Calculated properties

Crystal	Symmetry	lab value	Theory	Remark	Formation energy from the elements [eV per atom]
FePt	Amm2, #38	FePt (P4/mmm): formation enthalpy = -45.9 kJ/mol (give or take 0.02)	LDA	doubtful: it includes the strain energy of another functional's geometry	-0.04
TiMoSi2	C2/m, #12	-	MS-B86bl	-	-0.28
Y2AgSn	Fm-3m, #225	-	vdW-DF-cx	-	-0.60
Ti3AsN2	P63/mmc	-	r²SCAN	-	-1.56